Crystal	Symmetry	System	Functional	Remark	Result	lab value
cubic InCu2Ag	F-43m	-	PET-OMat-S (machine-learned potential)	-	C11 93.43 GPa; C12 97.12 GPa; C44 39.35 GPa	-
hexagonal WPF	P-6m2	-	PBE+D3(BJ)	-	formation energy from the elements -0.36 eV per atom	-
hexagonal K3Cl2I	P-6m2	at 8 GPa	GGA-PBE	-	me* 0.46 m0	-
orthorhombic Ti2VHfO8	Cmm2	+1% biaxial strain in the (100) plane	optB86b-vdW	doubtful: the average over energy may be far from the value at the Fermi level itself, and can even change the other way	DOS within ~0.4 eV of EF 0.278 states/eV per atom	-
trigonal GaBAl2N4	P3m1	-	SevenNet-0 (machine-learned potential)	-	lowest optical phonon frequency at Γ (imaginary shown as negative) 68.04 cm-1	-
tetragonal Mn2NdSi2	I4/mmm	+2% uniaxial strain along [001]	PET-OMat-S (machine-learned potential)	-	E(ε) − E(0) 2.628 meV per atom; tension-positive uniaxial stress 2.486 GPa	-
wurtzite lithium chloride	-	-0.8% uniaxial strain along [0001]	GGA-PBE	-	static k value 4.8	unstrained LiCl (Fm-3m): static permittivity = 10.92 (low temperature)
hexagonal InC	P63/mmc	-	MACE-MPA-0 (machine-learned potential)	-	lowest optical phonon frequency at Γ (imaginary shown as negative) -42.60 cm-1	-
rhombohedral ZnCdS2	R3m	-	HSE06@PBE	-	computed energy gap 2.23 eV	-
Ni	Fm-3m	-	LDA	-	average volume per atom 10.0 A^3/atom	volume = 10.94 Å³/atom (293 K, diffraction)
orthorhombic yttrium orthotantalate	Cmmm	-	HSE	-	computed minimum direct band gap 4.276 eV	YTaO4 (C2/c): band gap = 5.0 eV (transmittance)
triclinic Ge5SSe2Te2	P1	-	GGA-PBEsol	-	formation energy from the elements -0.18 eV per atom	-
rhombohedral K2ClBr	R-3m	-	HSE06@PBE	-	computed minimum direct band gap 5.777 eV	-
Ni2CuAl2	I4/mmm	-	GGA-PBEsol	-	lowest optical phonon frequency at Γ (imaginary shown as negative) 145.0 cm-1	-
zinc blende SiGe	F-43m	-0.5% biaxial strain in the (001) plane	GGA-PBEsol	-	E(ε) − E(0) 0.518 meV per atom; direction-averaged in-plane stress σip (positive for tension) -0.735 GPa	-
rhombohedral Ta2Si3C5	R3m	-	GGA-PBEsol	-	formation energy from the elements -0.04 eV per atom	-
cubic AlCd	Fd-3m	-	GGA-PBEsol	-	⟨vF⟩ 12.64 10⁵ m/s	-
GeBi2Sb2Te7	P3m1	-	rev-vdW-DF2	-	lattice parameter along the a axis 4.346 angstrom; unit cell dimension c 23.83 angstrom; volumetric mass density 6.933 g/cm3; ⟨dNN⟩ 3.055 angstrom	-
V2S2SeTe	P3m1	on the lattice of Sn2S2SeTe	LDA	-	DOS within ~0.2 eV of EF 1.188 states/eV per atom; electron spin polarization in an energy window around EF 82.05 %; largest local magnetic moment (spin contribution) 1.407 Bohr magnetons	-
orthorhombic AgCa	Cmcm	-0.5% biaxial strain in the (001) plane	LDA	-	average volume per atom 24.6 A^3/atom	unstrained AgCa (Cmcm): volume = 27.22 Å³/atom (diffraction)
Ba2InGaO4F2	I4/mmm	-	GGA-PBE	-	me* 0.27 m0	-
NaCl-type tin antimonide	-	-	WC	-	average volume per atom 28.3 A^3/atom	volume = 28.79 Å³/atom (diffraction)
CuAl3	P63/mmc	-	GGA-PBE	-	average volume per atom 16.0 A^3/atom	-
orthorhombic zirconium(IV) silicate	Cmmm	-	MACE-MPA-0 (machine-learned potential)	without LO-TO splitting	highest Γ-point phonon frequency 804 cm-1	ZrSiO4 (zircon, tetragonal, I41/amd): highest zone-centre phonon = 1008 cm⁻¹ (Raman spectroscopy)
cubic GaNb3	Pm-3n	on the lattice of V3Ga	RPBE	-	computed energy gap 0.00 eV	unstrained GaNb3 (A15, Pm-3n): band gap = 0 eV (a metal, no gap)
half-Heusler FeTaSb	-	-1.5% uniaxial strain along [110]	LDA	doubtful	directional harmonic mean hole mass ⟨1/mh*⟩⁻¹ 0.966 m0	-
alpha-quartz silicon(IV) oxide	-	-	r²SCAN	-	computed energy gap 6.59 eV	band gap = 8.9 eV (α-quartz)
cubic Co2VSi	Fm-3m	-	GGA-PBE	-	DOS within ~0.2 eV of EF 0.835 states/eV per atom; ⟨vF⟩ 2.009 10⁵ m/s; electron spin polarization in an energy window around EF 65.78 %; largest local magnetic moment (spin contribution) 1.069 Bohr magnetons	-
tetragonal Rb5Cl4I	P4/mmm	-	GGA-PBE	-	me* 0.43 m0	-
Sc2InGaO6	R3	-2.25% uniaxial strain along [11-20]	HSE	-	computed minimum direct band gap 4.887 eV	-
monoclinic potassium hexabromostannate(IV)	P21/c	-1.5% biaxial strain in the (001) plane, other dimensions held	r²SCAN	-	me* 0.62 m0	-
trigonal platinum diantimonide	P31m	on the lattice of PtBi2	LAK	-	DOS within ~0.4 eV of EF 0.403 states/eV per atom	-